| Compound | Space group | Method | Remark | Calculated band gap [eV] | measured |
|---|---|---|---|---|---|
| NaCuO | I4/mmm | DFT-HSE06 | - | 2.67 | - |
| AlCr2AsO8 | No. 44 | DFT-r2SCAN | - | 0.00 | - |
| Tl2AgTaS4 | No. 8 | r²SCAN+rVV10 | - | 1.88 | - |
| BaAl2O(BO3)2 | No. 155 | DFT-HSE06 | - | 6.39 | optical gap 6.19 eV |
| ordered In0.5Ga0.5Te | No. 186 | DFT-r2SCAN | - | 0.76 | - |
| Ca2Er2Mg3 | No. 139 | DFT-PBE | 4f levels left out | 0.00 | - |
| KTl3F6 | No. 148 | DFT-HSE06 | - | 4.71 | - |
| Na2(OH)2·3H2O | No. 35 | r²SCAN+rVV10 | - | 4.85 | - |